| Crystal | Symmetry | experiment | Method | Result |
|---|---|---|---|---|
| Mn₆GaGe | P6̄m2, #187 | - | DFT (r2SCAN) | quadrupole coupling size (Ge) 6.98 MHz; highest NQR line (Ge) 1.15 MHz |
| Hf3TiSb2P2 | P3m1 | - | DFT (r2SCAN) | colour CIELAB (L*) 72; colour CIELAB (a*) 1; colour CIELAB (b*) 1; colour CIELAB (C*) 1 |
| AgF | P6₃/mmc, #194 | AgF (Fm-3m): volume 14.89 Å³/atom (diffraction) | DFT (r2SCAN) | volume 17.8 Å³/atom |
| Na₃Sc₂USe₆ | C2/m, #12 | - | DFT (r2SCAN) | sizes of spin moments (with spin-orbit coupling, U) 2.45 μB; net spin moment (with spin-orbit coupling) 2.87 μB per formula unit |